Simulation summary

* NbRu2Al in Fm-3m, No. 225: PBE Poisson's ratio (Hill average) 0.281, longitudinal speed of sound in a polycrystal 6.568 km/s, transverse speed of sound in a polycrystal 3.624 km/s, elastic Debye temperature 490.0 K
* AlSb in F-43m, on the lattice of GaSb: r2SCAN Poisson's ratio (Hill average) 0.276, longitudinal speed of sound in a polycrystal 4.965 km/s, transverse speed of sound in a polycrystal 2.761 km/s, elastic Debye temperature 298.4 K; vs expt.: unstrained AlSb (F-43m): Poisson's ratio 0.26 (polycrystal, 298 K), longitudinal speed of sound 4.91 km/s, transverse speed of sound 2.84 km/s, Debye temperature 292 K
* elemental sulfur in P3121, No. 152: PBEsol (remark: doubtful) Poisson's ratio (Hill average) 0.255; vs expt.: S (amorphous, glassy): Poisson's ratio 0.379 (273 K)
* rock salt barium monoselenide: PBEsol Poisson's ratio (Hill average) 0.262, longitudinal speed of sound in a polycrystal 3.718 km/s, transverse speed of sound in a polycrystal 2.111 km/s, elastic Debye temperature 213.4 K
* Hf3AlC in Pm-3m, No. 221: PBEsol Poisson's ratio (Hill average) 0.280, longitudinal speed of sound in a polycrystal 4.952 km/s, transverse speed of sound in a polycrystal 2.737 km/s, elastic Debye temperature 350.4 K
* rock-salt InN in Fm-3m: LDA Poisson's ratio (Hill average) 0.249, longitudinal speed of sound in a polycrystal 6.166 km/s, transverse speed of sound in a polycrystal 3.565 km/s, elastic Debye temperature 508.6 K; vs expt.: InN (P63mc): Debye temperature 660 K (298 K)
* cubic perovskite barium lithium hydride: LAK Poisson's ratio (Hill average) 0.128, longitudinal speed of sound in a polycrystal 5.018 km/s, transverse speed of sound in a polycrystal 3.279 km/s, elastic Debye temperature 451.1 K
* rock-salt PbTe in Fm-3m: optB88-vdW Poisson's ratio (Hill average) 0.256, longitudinal speed of sound in a polycrystal 3.079 km/s, transverse speed of sound in a polycrystal 1.763 km/s, elastic Debye temperature 177.3 K; vs expt.: Poisson's ratio 0.28 (300 K, ultrasonic pulse-echo), longitudinal speed of sound 2.9 km/s (NaCl type), transverse speed of sound 1610 m/s (300 K, ultrasonic pulse-echo), Debye temperature 176.7 K (rock salt, 0 K, from elastic constants, ultrasonic wave velocity)
* ThPdSn in F-43m: PBEsol Poisson's ratio (Hill average) 0.321, longitudinal speed of sound in a polycrystal 4.097 km/s, transverse speed of sound in a polycrystal 2.105 km/s, elastic Debye temperature 239.4 K; vs expt.: ThPdSn (P63mc): Debye temperature 200 K (calorimetric, T^3 term of the relaxation heat capacity below 10 K)
* rock-salt LiBr in Fm-3m: SCAN Poisson's ratio (Hill average) 0.228, longitudinal speed of sound in a polycrystal 3.940 km/s, transverse speed of sound in a polycrystal 2.340 km/s, elastic Debye temperature 281.4 K; vs expt.: Poisson's ratio 0.256 (298 K, isotropic value quoted from compiled elastic data), longitudinal speed of sound 3.621 km/s (isotropic speed), transverse speed of sound 2.072 km/s (isotropic speed), Debye temperature 246.8 K (rock salt, from elastic constants)
* diamond cubic elemental silicon in Fd-3m, No. 227: LDA Poisson's ratio (Hill average) 0.225, Vickers hardness (empirical estimate) 9.616 GPa, longitudinal speed of sound in a polycrystal 8.737 km/s, transverse speed of sound in a polycrystal 5.208 km/s, elastic Debye temperature 633.8 K; vs expt.: Poisson's ratio 0.28 (diamond cubic, 300 K, (100) orientation), Vickers hardness 11.7 GPa (175 g load), longitudinal speed of sound 8429 m/s, transverse speed of sound 5.32 km/s (298 K, quasi-isotropic), Debye temperature 640 K
* potassium fluoride in Fm-3m, No. 225: PBE+D4 Poisson's ratio (Hill average) 0.265, longitudinal speed of sound in a polycrystal 4.679 km/s, transverse speed of sound in a polycrystal 2.646 km/s, elastic Debye temperature 325.3 K; vs expt.: Poisson's ratio 0.275 (NaCl structure, polycrystal, 298 K, Voigt-Reuss-Hill average of single-crystal constants, from single-crystal elastic constants), longitudinal speed of sound 4.63 km/s (rock salt, polycrystal), transverse speed of sound 2.59 km/s (at 298 K), Debye temperature 336 K (measured at about half the Debye temperature)
* BaLaTi2O6 in Fm-3m, No. 225: LDA Poisson's ratio (Hill average) 0.270, longitudinal speed of sound in a polycrystal 7.397 km/s, transverse speed of sound in a polycrystal 4.151 km/s, elastic Debye temperature 602.6 K
* magnesiochromite (magnesium chromite), 5 GPa: PBE Poisson's ratio (Hill average) 0.336, longitudinal speed of sound in a polycrystal 8.140 km/s, transverse speed of sound in a polycrystal 4.048 km/s, elastic Debye temperature 620.1 K
* LiAgS in F-43m, No. 216: MS2 Poisson's ratio (Hill average) 0.364, longitudinal speed of sound in a polycrystal 4.206 km/s, transverse speed of sound in a polycrystal 1.944 km/s, elastic Debye temperature 249.9 K
* fcc metallic silver: PBE Poisson's ratio (Hill average) 0.363, longitudinal speed of sound in a polycrystal 3.560 km/s, transverse speed of sound in a polycrystal 1.652 km/s, elastic Debye temperature 212.0 K; vs expt.: Poisson's ratio 0.37 (fcc, 298 K), longitudinal speed of sound 3650 m/s (298 K), transverse speed of sound 1690 m/s (fcc), Debye temperature 225 K (fcc, bulk value)